Calculated properties

[PBE] Na2CoSnO4 in C2/m, No. 12, -1% biaxial strain in the (001) plane: average volume per atom = 11.6 Å^3/atom
[SevenNet-0 (machine-learned potential)] Sr2TiRuO6 in I4/m, -3% biaxial strain in the (110) plane: elastic strain energy = 21.32 meV atom⁻¹, average in-plane stress (σxx + σyy)/2 (tensile > 0) = -9.720 GPa
[LDA] Co3PdTe4 in P2/m, No. 10 (remark: doubtful): density of states N(E) averaged over approximately EF ± 0.2 eV = 0.931 states/eV per atom
[PBEsol] α-sodium iridate, -1.2% uniaxial strain along [010]: unit-cell edge length a = 5.488 Å, length of lattice vector b = 9.323 Å, c = 5.566 Å, crystallographic density Dx = 7.073 g/cm3, avg. NN distance rNN = 2.110 Å, distance from iridium to the closest atom in its first coordination shell = 2.025 Å [expt.: Na2IrO3 (monoclinic honeycomb, C2/m): a = 5.427, b = 9.395, c = 5.614 Å (single crystal, x-ray diffraction, on the paper's own axes)]